Calculated properties

ScGaAl (P-6m2) was studied in PET-OMAD-S (machine-learned potential), where its c44 equals 75.11 GPa, its Poisson's ratio (Voigt–Reuss–Hill average) equals 0.217, its longitudinal wave speed c_L in a polycrystal equals 6.045 km/s, its aggregate shear-wave velocity V_S equals 3.633 km/s and its Debye temperature from elastic constants equals 462.2 K. Within TM, Al1 Cd1 Ga1 Na2 S8 Zn3 (P1) is found to have an electron effective mass m* of 0.23 m0. CrNi2Ag (P4/mmm) (at 10 GPa) was studied in PBEsol, where its softest optical mode frequency at q = 0 (negative if unstable) equals 119.1 cm⁻¹. Cl2 Cs1 (I4/mmm) was studied in RS-DDH+SOC, where its calculated E_g equals 4.6 eV. Within r2SCAN, YHf2N3 (P-3m1) is found to have a density of states within about 0.2 eV of the Fermi energy of 0.239 states/eV per atom, a Drude plasma energy ħω_p averaged over directions of 6.769 eV, a basal-plane Drude plasma energy ħω_p of 6.776 eV, a bare c-axis plasma frequency ω_p,c of 6.755 eV, a direction-averaged ρλ of 10.58 10⁻¹⁶ Ω m² and a (ρλ)_ab of 10.30 10⁻¹⁶ Ω m². Within PBEsol, Mg2 Sn1 Te3 (P-3m1) is found to have a c33 of 77.80 GPa, a c44 of 33.72 GPa, a Poisson's ratio (Voigt–Reuss–Hill average) of 0.266, a longitudinal wave speed c_L in a polycrystal of 3.916 km/s, an aggregate shear-wave velocity V_S of 2.212 km/s and a Debye temperature from elastic constants of 242.1 K. Within LDA, NbS2 (R-3m) (remark: without LO-TO splitting) is found to have a highest phonon wavenumber at q = 0 (without LO–TO splitting) of 407 cm⁻¹. When NbS2 (3-layer polytype, R3m) is measured, the highest zone-centre phonon is 450 cm⁻¹ (Raman spectroscopy). C4 Cd1 N4 Pb1 S4 (C2) was studied in SevenNet-l3i5 (machine-learned potential), where its volume equals 23 Å^3/atom.